| Crystal | Space group | Case | Theory | Remark | Volume per atom [Å^3/atom] | experimental value |
|---|---|---|---|---|---|---|
| monoclinic TiZrS₆ | Pm, no. 6 | - | PET-OMAD-S+D3(BJ) (machine-learned potential) | - | 17.9 | - |
| tetragonal Co₂LaSiGe | I4mm, no. 107 | - | SevenNet-l3i5 (machine-learned potential) | - | 16.7 | - |
| trigonal Al₃Ni₂Co | P-3m1, no. 164 | - | vdW-DF3-opt1 | - | 11.7 | - |
| tetragonal Fe₂LaGe₂ | I4/mmm, no. 139 | - | GAM | - | 17.1 | - |
| monoclinic Al₃GaAs₂Sb₂ | Cm, no. 8 | - | DFT-HSE06 | - | 25.9 | - |
| full-Heusler Co₂FeGe | - | uniaxial strain ∥ [110]: +2.4% | DFT (LDA) | - | 10.9 | - |
| orthorhombic BSeCl | Amm2, no. 38 | uniaxial strain ∥ [010]: +1% | HSE06+D3 | - | 26.5 | - |
| hexagonal CoMn | P-6m2, no. 187 | - | DFT (LDA) | - | 9.8 | - |
| tetragonal Cu₂RhMg | P4/mmm, no. 123 | - | DFT-HSE06 | - | 13.5 | - |
| cubic CoVSi | F-43m, no. 216 | +0.8% (001) biaxial strain | PET-OMat-S (machine-learned potential) | - | 13.4 | unstrained CoVSi (Pnma): volume 12.23 Å³/atom (293 K, diffraction) |
| orthorhombic BiFeO₄ | Cmmm, no. 65 | - | DFT-PBEsol | doubtful | 11.8 | - |
| In3GaP4 | R3m | - | PET-OMat-S (machine-learned potential) | - | 25.0 | - |
| Ca2P | I41/amd | - | MACE-MPA-0 (machine-learned potential) | - | 34.4 | - |
| alpha-sodium metaaluminate | R-3m, no. 166 | - | PBEsol+U | - | 9.5 | - |
| cubic Cd₅Y | F-43m, no. 216 | - | DFT-r2SCAN | - | 23.2 | - |
| orthorhombic AlK₃P₂ | Ibam, no. 72 | +2.4% (001) biaxial strain | DFT-r2SCAN | - | 30.0 | unstrained AlK3P2 (P-1): volume 29.67 Å³/atom (diffraction) |
| trigonal Pt₂Pd₃Mg | P-3m1, no. 164 | - | DFT-r2SCAN | - | 15.3 | - |
| monoclinic Ag₂Pd₅Ni | P2/m, no. 10 | - | PET-OMat-S (machine-learned potential) | - | 15.3 | - |
| tetragonal AgLaSb₂ | P4/nmm, no. 129 | - | DFT-r2SCAN | - | 26.9 | - |
| orthorhombic WMo₃N₂ | Pmm2, no. 25 | uniaxial strain ∥ [001]: +1% | PET-OMat-S (machine-learned potential) | - | 12.2 | - |
| tetragonal Ga₂Au₅Ag | I4/mmm, no. 139 | - | DFT-HSE06 | doubtful: it relaxed to a cell whose proportions differ from the given one's by over 8% | 17.2 | - |
| monoclinic VTiHfSi₆ | Cm, no. 8 | - | vdW-DF | - | 15.2 | - |
| trigonal PtKO₆I | P312, no. 149 | +0.75% (11-20) biaxial strain | MACE-MPA-0+D3(BJ) (machine-learned potential) | - | 15.8 | - |
| orthorhombic AuSr₂Ge | Amm2, no. 38 | - | rev-vdW-DF2 | - | 29.9 | - |